Calculated properties

## Ag$_3$NSeO$_3$ (R3c)
r2SCAN+rVV10 results
bulk elastic modulus: 65 GPa

## Sc$_3$InS$_6$ (I4$_1$/amd)
derived from HSE06, and from the study of doping limits (r2SCAN, against HSE06's band edges) results
doping-limit window width: 1.34 eV

## rock-salt barium monotelluride
the study of doping limits (r2SCAN, against HSE06's band edges) results
n-type doping limit (E$_{CBM}$ − E$_F$): -1.38 eV
Fermi-level limit for hole doping, measured upward from the top of the valence band: -0.33 eV

## Mn$_4$FeGa (Immm)
r2SCAN+rVV10 results
atomic volume: 13.1 Å³/atom

## Hf$_{15}$NbO$_{32}$ (P1)
r²SCAN results
remark: the magnetic order is undecided
max. atomic moment: 0.45 Bohr magnetons
magnetization: 0.02 T
energy of the lowest non-ferromagnetic order relative to the ferromagnetic state: 0.0 meV per magnetic atom

## orthorhombic dicalcium stannide
HSE results
computed E$_g$^dir: 0.39 eV
bandgap calculated with spin–orbit coupling (SOC): 0.37 eV
experimental value: band gap = 0.9 eV (298 K), band gap = 0.9 eV (PbCl2 type)

## vanadia (Pnma)
r²SCAN results
formation energy: -2.45 eV atom⁻¹
experimental value: V2O5 (Pmmn): formation enthalpy = -1551 kJ/mol (powder, 298 K, standard enthalpy quoted from the CRC Handbook)

## Sc$_4$In$_3$Al (Im$\bar{3}$m)
r²SCAN results
crystallographic density D$_x$: 5.30 g/cm^3
energy relative to the most stable decomposition products: 57 meV/atom
E$_{coh}$: 3.84 eV atom⁻¹
Fermi-level density of states: 0.33 per eV per atom

## Y3PdGe3 (Imm2)
r²SCAN results
crystallographic density D$_x$: 6.33 g/cm^3
energy relative to the most stable decomposition products: 77 meV/atom
E$_{coh}$: 4.95 eV atom⁻¹
Fermi-level density of states: 0.62 per eV per atom

## Sr$_3$EuO$_4$ (Cmmm), (0 1 0) slab
r2SCAN+rVV10 results
surface energy: 0.71 J m⁻²

## MgSn(AsO4)2 (C2/m)
r²SCAN results
computed bandgap: 2.54 eV

## NaIrSe$_2$ (R$\bar{3}$m)
r2SCAN+rVV10 results
formation energy: -0.70 eV atom⁻¹

## Ba$_2$PtZn (P6$_3$/mmc), (0001) slab
r2SCAN+rVV10 results
surface energy: 0.30 J m⁻²

## 10H-carborundum (P3m1)
r²SCAN results
atomic volume: 10.3 Å³/atom
experimental value: volume = 10.34 Å³/atom (diffraction)

## ScGaO$_3$ (P6$_3$cm)
HSE06 with spin-orbit coupling where it matters, at 300 K results
density of states effective mass for electrons m$_{de}$ with the HSE06 hybrid functional: 0.43 m0

## NdIr$_2$ (Fd$\bar{3}$m), (2 1 1) slab
GGA-PBEsol results
surface energy: 2.13 J m⁻²